Calculated properties

Sr₂TiPbO₆ in Fm3̄m, no. 225, on the lattice of Ba2TiPbO6 by r²SCAN (remark: without LO-TO splitting) => ω_max(Γ) 739 1/cm
CuNbO3 in C2/m, -3% biaxial strain in the (100) plane by r²SCAN => lattice constant a 9.656 angstrom, unit-cell edge length b 8.293 angstrom, unit-cell parameter c 6.545 angstrom, ρ 5.189 g/cm³, average nearest-neighbor distance 1.836 angstrom, shortest O–neighbor distance in the first coordination shell 1.792 angstrom [measured: CuNbO3 (C2/m): a = 9.499, b = 8.439, c = 6.768 Å (powder X-ray diffraction, on the paper's own axes)]